Calculated properties

crystal	space group	system	functional	remark	result	experimental value
Li5KH4At2	No. 21	-	PET-MAD-S 1.6 (machine-learned potential)	-	wavenumber of the lowest-lying optical phonon at the Brillouin zone centre (negative if imaginary) -218.3 cm^-1	-
CdPt4Ba	No. 216	-	r2SCAN+SOC	-	volume per atom 19.5 A^3/atom	-
SnSi2	No. 141	-2.25% biaxial strain in the (001) plane	GFN1-xTB (tight binding)	-	volume per atom 24.5 A^3/atom	-
Au6PdZn	No. 139	-	MS0	-	volume per atom 16.1 A^3/atom	-
SrHOI	No. 186	-1% biaxial strain in the (0001) plane	PBEsol	-	wavenumber of the lowest-lying optical phonon at the Brillouin zone centre (negative if imaginary) 27.21 cm^-1; average high-frequency dielectric constant 3.657; mean long-wavelength refractive index 1.912; signed birefringence (n_ε − n_ω) -0.020	-
CBrN	No. 59	at 4 GPa	LDA	-	wavenumber of the lowest-lying optical phonon at the Brillouin zone centre (negative if imaginary) 97.72 cm^-1	-
ZnCd2HgS3Se	Pm	-	PBEsol	-	bulk modulus B_0 61 GPa	-
GaZn3Ba	No. 107	-	HSEsol	-	C33 69.64 GPa; C44 34.89 GPa; ν_VRH 0.264; aggregate compressional wave velocity V_P 3.803 km/s; polycrystalline shear wave velocity 2.155 km/s; Debye temperature Θ_D from the average sound velocity 256.0 K	-
AgCaSeCl	No. 166	+3% biaxial strain in the (0001) plane	optB88-vdW	-	volume per atom 24.3 A^3/atom	-
CaZrO3	R3c	-	PBEsol	-	mean long-wavelength refractive index 2.128; signed birefringence (n_ε − n_ω) -0.043	CaZrO3 (orthorhombic perovskite, Pnma): refractive index = 2.06 (at 589 nm, greatest principal value)
rutile-type calcium dibromide	-	-	PBEsol	-	volume per atom 32.8 A^3/atom	CaBr2 (Pnnm): volume = 32.74 Å³/atom (diffraction)
CdMgGe2As4	No. 82	at 3 GPa	r2SCAN	-	wavenumber of the lowest-lying optical phonon at the Brillouin zone centre (negative if imaginary) 53.19 cm^-1	-
GaBa2	No. 139	-	HSE06	-	wavenumber of the lowest-lying optical phonon at the Brillouin zone centre (negative if imaginary) 58.82 cm^-1	-
TaSn2ScO6	No. 38	-	HSE06	-	theoretical smallest direct gap 3.462 eV	-
Li2S (dilithium sulfide)	No. 62	-1% biaxial strain in the (100) plane	HSE06+BSE	-	index of refraction n at a wavelength of 589 nm accounting for electron-hole attraction 2.390	-
RuZr3	No. 71	-	r2SCAN+SOC	-	formation energy -0.33 eV per atom	-
Mo3V2Zr	No. 65	-	PBEsol	without LO-TO splitting	highest optical phonon frequency at Γ 272 cm^-1	-
Pd (palladium)	-	-	r2SCAN	-	DOS near E_F (about ±0.4 eV) 1.749 states/eV per atom; ħω_p (directional average) 7.305 eV; direction-averaged ρλ 4.471 10⁻¹⁶ Ω m²	plasma energy = 5.5 eV
InAsS3	No. 36	-	rVV10	-	volume per atom 22.7 A^3/atom	-
PbSn5Se6	C2/m	+3.6% shear strain between [001] and [010]	r2SCAN	doubtful: differences from other cells or methods may come from unequal k-meshes, smearings or other settings; without LO-TO splitting	highest optical phonon frequency at Γ 146 cm^-1	-
Sn3Au4Sc4Ge	No. 215	-	r2SCAN	-	formation energy -0.84 eV per atom	-
Zn3MgSe2Te2	No. 8	-	PET-OMAD-S (machine-learned potential)	-	wavenumber of the lowest-lying optical phonon at the Brillouin zone centre (negative if imaginary) 43.48 cm^-1	-
Cs2PuCl6	P-3m1	+0.8% biaxial strain in the (11-20) plane	r2SCAN	doubtful; without LO-TO splitting	highest optical phonon frequency at Γ 402 cm^-1	-
ordered Hf0.5Zr0.5Pd2	No. 216	on the lattice of HfZrNi4	HSE06	-	theoretical bandgap 0.00 eV	-